Simulation summary

CrGaO3 in R3c, rhombohedral by LDA+U -> largest atomic spin magnetic moment 2.850 μ_B
stishovite (SiO2) in P4_2/mnm, tetragonal, (1 1 0) surface, thickness t = 11.9 Å by HSE06@PBE -> calculated energy gap 6.07 eV [measured: bulk SiO2 (P42/mnm): optical gap 8.75 eV (single crystal, 290 K, optical absorption threshold)]
PdNi in R-3m, rhombohedral, Al-for-Ni substitution, 25% Al substitution by RPBE (remark: doubtful) -> average DOS within approximately ±0.4 eV of the Fermi level 1.149 states/eV per atom, spin polarization around the Fermi energy -45.47 %
Ge2ScGaTe5 in P3m1, trigonal by DFT-PBE (remark: doubtful: it includes the strain energy of another functional's geometry) -> excess enthalpy over a mechanical mixture of P-3m1 Ge2Ga2Te5 and P-3m1 Ge2Sc2Te5 -1.816 meV/atom
Ba3HfTi2O9 in Cmm2, P substituting for O (next to 2 Hf), 1 in 18 by SevenNet-l3i5 (machine-learned potential) -> energy of substitution 6.73 eV
Na3As-type Na3Sb, (0001) surface, thickness t = 14.3 Å by SCAN -> CBM depth below vacuum 1.94 eV [measured: Na3Sb (hexagonal, P63/mmc): electron affinity 2.5 eV (n-type photocathode)]
Al4P3As in Cm, monoclinic, (0 1 0) surface, thickness t = 9.8 Å by PET-MAD-S 1.6 (machine-learned potential) -> surface formation energy 0.95 J/m²
Sn5Ge11 in Pmm2, orthorhombic, Sb-for-Sn substitution (site 1 of 3), 1 in every 10 substituted by PET-OMAD-S (machine-learned potential) -> energy of substitution 0.41 eV